IrAuTeBr$_{2}$ (space group P2$_{1}$/m) was studied in r2SCAN+rVV10, where its volume equals 27.8 Å³ per atom.
In the lab, NpAu2Si2 (I4/mmm) shows a volume of 18.44 Å³/atom (diffraction). Within DFT (r2SCAN), NpAu2Si2 (space group I4/mmm) is found to have a volume of 18.8 Å³ per atom.
Within DFT (r2SCAN), BiZnK (space group P6$_{3}$/mmc) is found to have a bulk modulus of 24 GPa.
MnLa$_{2}$I (space group P$\bar{6}$m2) was studied in DFT (PBE), where its energy of formation equals -0.21 eV per atom.
Measurements on HfSiO4 (I41/amd) find a formation enthalpy of -2050 kJ/mol, or -3.542 eV/atom (powder, 298 K, drop solution calorimetry). Within DFT (r2SCAN), HfSiO4 (space group I41/amd) is found to have an energy of formation of -3.47 eV per atom.
Within r2SCAN+U, NiFeO$_{5}$P (space group C2/c) is found to have a density of 4.29 g/cm³.
Within DFT (PBE), Eu$_{2}$OCl$_{2}$ (space group P$\bar{3}$m1) is found to have an energy of formation of -2.44 eV per atom.
rutile chromium dioxide (space group P4$_{2}$/mnm) (double counting: following, kelvin: 600) was studied in PBEsol+DMFT at 600 K, where its magnetic ions' share of the states at the poorer edge of the gap by DMFT, taken as 0 if there is no gap or a wide band sets it equals 0.0 % and its mean lasting moment of the Cr atoms by DMFT equals 1.9 μB.
Within r2SCAN+U, ThNiBa$_{2}$O$_{6}$ (space group Fm$\bar{3}$m) is found to have a density of 7.63 g/cm³.
Within DD-r2SCANH with spin-orbit coupling, ThBiOF$_{5}$ (space group P2$_{1}$/m) is found to have a calculated band gap of 6.26 eV.
Within r2SCAN+U, IrCrBiO$_{6}$ (space group P312) is found to have an energy of formation of -1.45 eV per atom.
Within DFT (PBE), CeMn2Co3P3 (space group Cmcm) is found to have a net moment of 0.00 μB per atom.